1. nickeline (NiAs) (P63/mmc), at 2.5 GPa: PBE (remark: without LO-TO splitting) highest Γ-point phonon frequency 286 cm⁻¹
2. ZrMoCN (R3m): PET-OMAD-S (machine-learned potential) (remark: without LO-TO splitting) highest Γ-point phonon frequency 632 cm⁻¹
3. ordered CdSe0.5Te0.5 (P-4m2), (001)-plane biaxial strain: -0.8%: bond-order (force field) (remark: without LO-TO splitting) highest Γ-point phonon frequency 221 cm⁻¹
4. type-VIII clathrate Si, uniaxial strain ∥ [001]: +1.2%: PBE (remark: without LO-TO splitting) highest Γ-point phonon frequency 508 cm⁻¹ [experiment: unstrained Si (Fd-3m): highest zone-centre phonon = 520 cm⁻¹ (Raman scattering)]
5. PtSSe, sheet, +0.8% biaxial strain in its plane: rev-vdW-DF2 (remark: without LO-TO splitting) highest Γ-point phonon frequency 314 cm⁻¹
6. BaCsSb4 (Pm): PET-OMat-S (machine-learned potential) (remark: without LO-TO splitting) highest Γ-point phonon frequency 162 cm⁻¹
7. Ga2TeSe (P3m1), -0.8% biaxial strain in the (0001) plane: PBE+D3(BJ) (remark: without LO-TO splitting) highest Γ-point phonon frequency 297 cm⁻¹
8. Ti3W4 (Fmmm): EAM (force field) (remark: without LO-TO splitting) highest Γ-point phonon frequency 279 cm⁻¹
9. GaLa3N4 (Pm-3m): MACE-MPA-0 (machine-learned potential) (remark: without LO-TO splitting) highest Γ-point phonon frequency 269 cm⁻¹
10. MgLi2 (Fd-3m), -1% biaxial strain in the (001) plane: LDA (remark: without LO-TO splitting) highest Γ-point phonon frequency 554 cm⁻¹
11. WTiSeTe3 (P3m1), at 3 GPa: rev-vdW-DF2 (remark: without LO-TO splitting) highest Γ-point phonon frequency 312 cm⁻¹
12. SiO2 (P6222): CHGNet 0.3.0 (machine-learned potential) (remark: without LO-TO splitting) highest Γ-point phonon frequency 1133 cm⁻¹ [experiment: SiO2 (rutile (stishovite), P42/mnm): highest zone-centre phonon = 967 cm⁻¹ (Raman scattering)]